At the DFT-r2SCAN level, WP2 (C2/m) shows an E_f of -0.39 eV atom⁻¹.

According to DFT-r2SCAN, tetragonal GeO2 ([001] axis strained uniaxially by +2%) has an average lateral strain of -0.655 %.

At the DFT-PBEsol level, chalcopyrite MgSiAs2 (I-42d) shows a volume of 23.4 A^3/atom.

According to rev-vdW-DF2, Mg3CdSSeTe2 (#8) (remark: doubtful: it includes the strain energy of another functional's geometry) has an E_f of -0.96 eV atom⁻¹.

According to DFT-HSE06, Zn2ZrO4 (Imma) has a theoretical minimum direct band gap of 4.379 eV.

According to PBEsol+D3(BJ), KCdP (#129) has a volume of 23.5 A^3/atom.

At the DFT-r2SCAN level, V5Mo2 (#139) (under 10 GPa pressure) shows a volumetric strain of -4.185 %.

At the r2SCAN+D3(BJ)-ATM level, Cs3RbLi2P2 (#6) ([100] axis strained uniaxially by +1.5%) shows a theoretical minimum direct band gap of 1.389 eV.

At the DFT (LDA) level, InAl4P5 (I-4m2) shows a volume of 21.0 A^3/atom.

According to PET-OMAD-S (machine-learned potential), HfPtPdAu (#119) has a C44 of 104.2 GPa, a Poisson's ratio (Voigt–Reuss–Hill average) of 0.321, a longitudinal wave speed cL in a polycrystal of 4.205 km s⁻¹, an aggregate shear-wave velocity VS of 2.161 km s⁻¹ and an elastic Debye temperature θD of 284.4 K.

At the OFR2 level, Nb2Si3C5 (R3m) shows an E_f of -0.08 eV atom⁻¹.

According to DFT-PBEsol, GaAl3N3As (P3m1) has an average DOS within approximately ±0.2 eV of the Fermi level of 0.140 states/eV per atom.

At the HISS level, HfTiCN (#10) shows a theoretical bandgap of 0.00 eV.

In the lab, Ti3AlC (Pm-3m) shows a Poisson's ratio of 0.25 (powder). According to DFT-PBEsol, antiperovskite Ti3AlC has a Poisson's ratio (Voigt–Reuss–Hill average) of 0.228, a longitudinal wave speed cL in a polycrystal of 8.495 km s⁻¹, an aggregate shear-wave velocity VS of 5.040 km s⁻¹ and an elastic Debye temperature θD of 686.4 K.

According to DFT-PBEsol, La2In3Ge (#25) has an E_f of -0.56 eV atom⁻¹.

At the DFT-PBEsol level, In2GaTe2Se (#164) (ε_biax = -1.5% in the (11-20) plane) (remark: doubtful) shows an average DOS within approximately ±0.2 eV of the Fermi level of 0.397 states/eV per atom.

At the r2SCAN+rVV10 level, SnGeSc2S5 (R3m) shows an E_f of -1.38 eV atom⁻¹.

At the r2SCAN+rVV10 level, ZnIn4P4Se (#160) shows a me* of 0.09 mₑ.

At the vdW-DF3-opt1 level, TaVSi2As2 (P4mm) shows a volume of 15.2 A^3/atom.

At the SevenNet-0 (machine-learned potential) level, Ta3VWCr (#44) shows a VRH shear modulus G of 29.74 GPa, a Hill-averaged Young's modulus of 85.20 GPa, a max. Γ phonon freq. (computed cell) of 189.2 cm^-1, an alloy formation enthalpy from the P4/mmm parent compounds Ta4WCr and V4WCr of 49.63 meV/atom, a Poisson's ratio (Voigt–Reuss–Hill average) of 0.432 and a longitudinal wave speed cL in a polycrystal of 4.180 km s⁻¹.

According to DFT-PBEsol, HfRuFeAl (F-43m) has an average DOS within approximately ±0.2 eV of the Fermi level of 0.973 states/eV per atom, an average band velocity magnitude at EF of 2.502 10⁵ m/s, a spin polarization near the Fermi level of -59.43 %, a VRH shear modulus G of 92.14 GPa, a Hill-averaged Young's modulus of 238.8 GPa and a C11 of 312.2 GPa.

According to SevenNet-0 (machine-learned potential), Zr2TiVN4 (#139) (remark: not the ground state) has an E_f of -1.46 eV atom⁻¹.

At the DFT-PBEsol level, CaZrZnGa (#216) shows an E_f of -0.23 eV atom⁻¹.

At the vdW-DF-C09 level, AlNbO4 (#30) shows a theoretical bandgap of 3.05 eV.